Ni2MnIn (Fm-3m), (221) surface
functional: r2SCAN meta-GGA
WF: 4.20 eV

ZrGa₆MgCu₁₆B₈S₃₂ (No. 81)
functional: r²SCANh
magnetic moment per atom: 0.00 μ_B/atom

(212) Pt₂IrZr surface (No. 123)
functional: DFT (PBEsol)
surface energy γ: 2.64 J m⁻²

(101̄2) VTa₃N₄ surface (No. 187)
functional: r2SCAN meta-GGA
surface energy γ: 3.04 J m⁻²

calcium metagermanate perovskite (No. 62)
functional: DFT (PBEsol)
volume: 10.4 A^3/atom
measured: volume 10.32 Å³/atom (diffraction)

GaTlO₃ (No. 62)
functional: r2SCAN meta-GGA
volume: 11.1 A^3/atom

molybdenum(VI) dichloride dioxide (MoO₂Cl₂) (No. 36)
functional: r²SCAN+rVV10
shear modulus: 15 GPa
tensile modulus: 35 GPa

(202̄1) MoHfC₂ surface (No. 194)
functional: r2SCAN meta-GGA
surface energy γ: 2.98 J m⁻²

Hf3P2S2 (Cmmm)
functional: DFT (PBEsol)
bulk elastic modulus: 108 GPa

WHf₃Sc₄N₈ (No. 166)
functional: DFT (PBEsol)
bulk elastic modulus: 258 GPa

ScLa₄N₅ (No. 12)
functional: r2SCAN meta-GGA
shear modulus: 65 GPa
tensile modulus: 164 GPa

(0001) Sn₃Ta₂Ti₄C₄ surface (No. 187)
functional: r2SCAN meta-GGA
surface energy γ: 0.57 J m⁻²

BiYO₂Cl₂ (No. 99)
functional: r2SCAN meta-GGA
D_calc: 6.24 g/cm³
atomization energy per atom: 4.87 eV atom⁻¹

Mo₂VO₆ (No. 136)
functional: r2SCAN meta-GGA
formation energy from the elements: -2.27 eV atom⁻¹

(001) Mg₃Li₂F₈ surface (No. 96)
functional: r²SCAN+rVV10
remark: perhaps lowered by a distortion
surface energy γ: 0.44 J m⁻²

Pb2TeI2 (R-3m)
functional: rev-vdW-DF2
formation energy from the elements: -0.53 eV atom⁻¹

(101̄0) ordered Ge₀.₇₅Si₀.₂₅O₂ surface (No. 154)
functional: r2SCAN meta-GGA
molecular H₂ adsorption energy (DFT, r2SCAN): -0.07 eV

Sc₂SiTe (No. 166)
functional: r²SCAN+rVV10
shear modulus: 45 GPa
tensile modulus: 112 GPa

ordered In₀.₅Ga₀.₅Te (No. 10)
functional: r²SCAN+rVV10
D_calc: 5.35 g/cm³
decomposition energy ΔE_d (compound minus competing phases): 21 meV per atom
atomization energy per atom: 3.06 eV atom⁻¹

(101̄2) NiZr₂P₂ surface (No. 194), no spin
functional: r2SCAN meta-GGA
surface energy γ: 1.86 J m⁻²

D022 NbPd3 (I4/mmm), (114) surface
functional: r2SCAN meta-GGA
WF: 4.50 eV

(100) Al₃₉Ti₁₉Zr₂ surface (No. 25)
functional: r2SCAN meta-GGA
surface energy γ: 1.90 J m⁻²

(001) OsVB₄ surface (No. 51)
functional: r2SCAN meta-GGA
WF: 4.69 eV

Cu₃Sr₃KSi₅ (No. 156)
functional: r²SCAN+rVV10
D_calc: 3.80 g/cm³
decomposition energy ΔE_d (compound minus competing phases): 209 meV per atom
atomization energy per atom: 3.84 eV atom⁻¹
total density of states (TDOS) at E_F: 0.57 per eV per atom

Ti₆ZrAlGdBa₇O₂₄ (No. 160)
functional: r2SCAN meta-GGA
formation energy from the elements: -3.42 eV atom⁻¹

(101) AlReSi surface (No. 107)
functional: r2SCAN meta-GGA
remark: may be polar
surface energy γ: 2.74 J m⁻²

Pt₂NiHf₃ (No. 63)
functional: r²SCAN, harmonic
frequency of the lowest-lying optic mode at the Brillouin-zone centre (r²SCAN, imaginary taken as negative): 76 cm^-1
r2SCAN wavenumber of the highest optical mode at Γ excluding the non-analytical term: 201 cm^-1
softest cell-doubling zone-boundary phonon in r2SCAN (imaginary frequencies given as negative): 22 cm^-1
most negative vibrational frequency with the r2SCAN meta-GGA (0 if all frequencies are real): 0 cm^-1
maximum phonon energy ħω_max (r²SCAN): 210 cm^-1
mean vibrational frequency from the r²SCAN functional: 123 cm^-1

Li6Rh4Pt8Ge3Si3 (P-3m1), (0001) surface
functional: r2SCAN meta-GGA
molecular CO₂ adsorption energy (DFT, r2SCAN): -2.09 eV

Zr8N7 (C2/m)
functional: r2SCAN meta-GGA
magnetic moment per atom: 0.00 μ_B/atom

(100) In₃₁TiP₃₂ surface (No. 215)
functional: r²SCAN+rVV10
surface energy γ: 1.18 J m⁻²

Al₁₅YN₁₆ (No. 111)
functional: r2SCAN meta-GGA
shear modulus: 107 GPa
tensile modulus: 273 GPa

LiVO₄H₂ (No. 4)
functional: r²SCAN+rVV10
volume: 10.2 A^3/atom